| compound | symmetry | system | theory | remark | result | experimental value |
|---|---|---|---|---|---|---|
| Cr₄CN | I4̄m2 | - | N12 | - | cell volume per atom 10 Å^3/atom | - |
| MgCd₂Zn₂O₅ | F222 | - | r2SCAN meta-GGA | - | median optical transition energy 6.292 eV | - |
| HgGeSe | P3m1 | - | rSCAN | - | reflectance at 589 nm 48.26 %; index of refraction at 589 nm 4.473; extinction coefficient at 589 nm 2.150; index of refraction at 193 nm 0.751; extinction coefficient at 193 nm 1.972 | - |
| IrGe | P6₃mc | - | r2SCAN meta-GGA | - | volumetric mass density 10.63 g cm⁻³; ⟨d_NN⟩ 2.375 angstrom; unit-cell edge length a 3.874 angstrom; c-axis length 6.365 angstrom; shortest interatomic distance involving Ir 2.375 angstrom | - |
| HfZr2Pt4Bi4 | C2 | - | DFT (PBEsol) | - | cell volume per atom 24 Å^3/atom | - |
| NbSiSe | P4/nmm | (001) biaxial strain, ε = +0.8% | rSCAN | - | DOS within ~0.2 eV of E_F 0.400 states/eV per atom | - |
| V₅Ru₃ | P4/mmm | (001) biaxial strain, ε = +0.75% | DFT (PBEsol) | - | cell volume per atom 13 Å^3/atom | - |
| KAu₂P | I4̄2d | - | TPSS | doubtful | directionally averaged hole effective mass (harmonic mean) 0.233 m0 | - |
| C₈H₅IN₄ | P1̄ | under 3 GPa pressure | r2SCAN+rVV10 | - | theoretical minimum vertical band gap 2.514 eV | - |
| Sb2SeO6 | Ccce | - | HSE12s | - | theoretical VBM–CBM gap 2.6 eV | - |
| Ru3IrNiAl5 | P4mm | - | DFT (PBEsol) | - | E_f -0.7 eV per atom | - |
| Au₃AgIn₃Sb₂ | I4̄m2 | (110) biaxial strain, ε = -3% | r2SCAN meta-GGA | - | unit-cell edge length a 4.762 angstrom; c-axis length 18.84 angstrom; volumetric mass density 10.03 g cm⁻³; ⟨d_NN⟩ 2.807 angstrom; smallest first-neighbour distance of antimony 2.828 angstrom; maximum distance from Sb to its first-shell neighbors 3.498 angstrom | - |
| Au5Zn3 | P4/mmm | at 5 GPa | r2SCAN meta-GGA | - | unit-cell edge length a 3.194 angstrom; c-axis length 12.23 angstrom; volumetric mass density 15.72 g cm⁻³; ⟨d_NN⟩ 2.667 angstrom; smallest first-neighbour distance of gold 2.651 angstrom; maximum distance from Au to its first-shell neighbors 3.219 angstrom | - |
| Ag2MgI4 | Cmmm | - | HSE06 hybrid DFT | - | theoretical minimum vertical band gap 1.879 eV | - |
| BaSr₃Au₄Si₄ | C2/m | - | r2SCAN meta-GGA | - | volumetric mass density 7.119 g cm⁻³; ⟨d_NN⟩ 2.778 angstrom; unit-cell edge length a 20.46 angstrom; b 4.298 angstrom; c-axis length 7.398 angstrom; conventional-cell β 111.2 deg | - |
| AgCd2AlTe4 | I-42m | - | DFT (PBEsol) | - | C33 57.02 GPa; C44 21.40 GPa; VRH Poisson's ratio 0.346; speed of sound (longitudinal, polycrystalline) 3.424 km s⁻¹; shear sound speed (polycrystalline) 1.661 km s⁻¹; elastic Debye temperature θ_D 175.0 K | - |
| Hf₃Mn₂Ag | P4/mmm | - | PET-OMat-S (machine-learned potential) | - | E_f -0.2 eV per atom | - |
| NpNi₂Ge₂ | I4/mmm | - | PBEsol+SOC | not the ground state | net magnetic moment μ 0.6 Bohr magnetons per atom | - |
| IrCo₅Ag₂ | Amm2 | +1% [001] uniaxial strain | HISS | - | net magnetic moment μ 1.3 Bohr magnetons per atom | - |
| GeSiO3 | P2/c | - | r2SCAN meta-GGA | - | cell volume per atom 14 Å^3/atom | - |
| MnFe₄Pt₃ | Pmm2 | - | r2SCAN meta-GGA | not the ground state | net magnetic moment μ 2.1 Bohr magnetons per atom | - |
| Mg₂Zn₅Se₂Te₅ | R3m | - | r2SCAN meta-GGA | - | effective mass of electrons 0.18 m0 | - |
| CAl₄Cl₆O | R3m | - | MS1 | - | effective mass of electrons 1.83 m0 | - |
| C₈H₆BrN₃O₂ | P1̄ | (001) biaxial strain, ε = +2.4% | r2SCAN+rVV10 | - | cell volume per atom 11 Å^3/atom | unstrained C8H6BrN3O2 (P-1): volume 11.27 Å³/atom (298 K, diffraction) |
| MgSnO₂ | Pmn2₁ | in the unit cell of CdSnO₂ | DFT (PBEsol) | doubtful | directionally averaged hole effective mass (harmonic mean) 1.131 m0 | - |
| C₄Br₄S₃ | P1̄ | in the unit cell of C₄Cl₄S₃ | DD-RSH-CAM | - | theoretical minimum vertical band gap 2.600 eV | - |
| quaternary Heusler CrFeCoGe | F-43m | - | MACE-MPA-0 (machine-learned potential) | - | modulus of rigidity (Hill average) 49.38 GPa; polycrystalline Young's modulus (Hill) 135.8 GPa; C11 203.4 GPa; C12 171.0 GPa; C44 99.49 GPa; VRH Poisson's ratio 0.376 | - |
| TiBi₂ScO₆ | R3 | - | r2SCAN meta-GGA | - | modulus of rigidity (Hill average) 42.18 GPa; polycrystalline Young's modulus (Hill) 113.5 GPa; C11 212.8 GPa; C12 151.6 GPa; C13 74.56 GPa; C33 141.4 GPa | - |
| AlVSe₄ | P2/m | - | rev-vdW-DF2 | - | volumetric mass density 5.107 g cm⁻³; ⟨d_NN⟩ 2.497 angstrom; unit-cell edge length a 6.233 angstrom; b 3.403 angstrom; c-axis length 6.363 angstrom; conventional-cell β 108.4 deg | - |
| Hf₂Ni₂Au | P4/mbm | (100) biaxial strain, ε = -2% | HSE06 hybrid DFT | - | DOS within ~0.2 eV of E_F 0.329 states/eV per atom; elastic strain energy 13.47 meV atom⁻¹; mean in-plane normal stress in the tension-positive convention -6.978 GPa | - |
| ZrTiSe₃Te | Cm | (100) biaxial strain, ε = -2% | HSE06 hybrid DFT | - | DOS within ~0.2 eV of E_F 0.100 states/eV per atom | - |
| La₃Co₂N₆ | I4/mmm | - | PET-OMat-S (machine-learned potential) | without LO-TO splitting | highest phonon wavenumber at q = 0 (without LO–TO splitting) 637 cm^-1 | - |